crystal & symmetry & case & theory & volume [Å³ per atom] & experimental value \\
\hline
antimony selenide (Sb$_2$Se$_3$) & C2/m, monoclinic & ISPIN = 1 & r2SCAN+rVV10 & 27.8 & Sb2Se3 (Pnma): volume 27.09 Å³/atom (diffraction) \\